DFT results

Measurements on InSb2Se4Br (C2/m) find a volume of 27.35 Å³/atom (293 K, diffraction).
Task: estimate the r²SCAN result for InSb2Se4Br (C2/m).
Answer: atomic volume 28.8 Å3/atom

As measured, Dy2S3 (Pnma) has a volume of 21.38 Å³/atom (diffraction).
Q: What does vdW-DF-cx give for dysprosium sesquisulfide (Dy2S3) (Pnma)?
A: The atomic volume is 20.8 Å3/atom.

Experiment gives CsLaP4O12 (P21) a volume of 16.23 Å³/atom (293 K, diffraction).
Task: estimate the GGA-PBEsol result for CsLaP4O12 (P21).
Answer: atomic volume 16.4 Å3/atom

In experiments on AgTaO3 (R3c), the volume is 12.10 Å³/atom (diffraction).
Task: estimate the vdW-DF-cx result for silver tantalate (AgTaO3) (R3c).
Answer: atomic volume 12.1 Å3/atom

When ZrMo2 (Fd-3m) is measured, the volume is 17.92 Å³/atom (diffraction).
Task: estimate the LAK result for C15 ZrMo2.
Answer: atomic volume 19.0 Å3/atom

As measured, BiVO4 (Pbcn) has a volume of 13.44 Å³/atom (diffraction).
Q: What does vdW-DF2 give for tetragonal scheelite bismuth vanadium tetraoxide?
A: The atomic volume is 13.8 Å3/atom.

As measured, SmS (Fm-3m) has a volume of 23.15 Å³/atom (diffraction).
Q: What does r2SCAN+rVV10 give for rock-salt samarium(II) sulfide (explicit 4f valence electrons)?
A: The atomic volume is 24.4 Å3/atom.

Q: What does optB86b-vdW give for Rh2TiSn intermetallic (I4/mmm)?
A: The atomic volume is 15.5 Å3/atom.

When PtS2 (P-3m1) is measured, the volume is 18.26 Å³/atom (diffraction).
Task: estimate the MS2 result for 1T-PtS2 (P-3m1).
Answer: atomic volume 21.3 Å3/atom

In the lab, LiOH (P4/nmm) shows a volume of 9.08 Å³/atom (diffraction).
Q: What does RPBE give for anhydrous lithium hydroxide (LiOH) (P4/nmm) (remark: it relaxed far from the starting structure)?
A: The atomic volume is 11.9 Å3/atom.

In experiments on CsF (Fm-3m), the volume is 27.11 Å³/atom (diffraction).
Q: What does BEEF-vdW give for NaCl-type caesium fluoride?
A: The atomic volume is 29.9 Å3/atom.

In experiments on Cs2Ag2TiS4 (P42/mcm), the volume is 27.35 Å³/atom (153 K, diffraction).
Q: What does r2SCANh give for Cs2Ag2TiS4 (cesium silver titanium sulfide) (P42/mcm)?
A: The atomic volume is 28.2 Å3/atom.